crystal	space group	case	functional	mean atomic volume [Å^3/atom]	lab value
Co1 Ge1 Mn2	F-43m, No. 216	-2% biaxial strain in the (001) plane	PET-OMat-S (machine-learned potential)	12	-
Nb1 Ta2 W3	P2/m, No. 10	-	MACE-MPA-0 (machine-learned potential)	17	-
copper gallium selenide (CuGaSe₂)	P3m1, No. 156	-	DFT-HSE06	22	CuGaSe2 (I-42d): volume 21.76 Å³/atom (293 K, diffraction)
magnesium dichloride (MgCl₂)	P4₂/mnm, No. 136	-	DFT-PBEsol	22	MgCl2 (P-3m1): volume 22.68 Å³/atom (diffraction)
Ag2 S1 Sn1 Te3 Zn1	Cm, No. 8	-	PET-OMat-S (machine-learned potential)	30	-
Ge1 P6 Si5	Cm, No. 8	-	rVV10	21	-
germanium(IV) sulfide (GeS₂)	P4₁2₁2, No. 92	-	r2SCAN-L	24	GeS2 (I-42d): volume 22.88 Å³/atom (diffraction)
anatase titania	I4₁/amd, No. 141	-	DFT-PBEsol	11	volume 11.36 Å³/atom (diffraction)
Ge1 In1 Sb1 Se1	P3m1, No. 156	-	HSE06+D3(BJ)	28	-
Cd1 F6 Rb1 Y1	P312, No. 149	-	optB88-vdW	20	-
gadolinium(III) oxide (Gd₂O₃)	R-3c, No. 167	-	DFT-HSE06	15	Gd2O3 (Ia-3): volume 15.80 Å³/atom (293 K, diffraction)
Cd1 S5 Zn4	R3m, No. 160	-	Stillinger-Weber (force field)	21	-
Pb2Sn2Se2STe	Cm	-	DFT-r2SCAN	29	-
Ba1 Li1 P1	P6₃/mmc, No. 194	-	DFT-PBEsol	25	-
Ag1 B1 O4 Zn2	I-42m, No. 121	-	DFT-r2SCAN	10	-
V5Ni	P2/m	+0.5% biaxial strain in the (001) plane	DFT-HSE06	13	-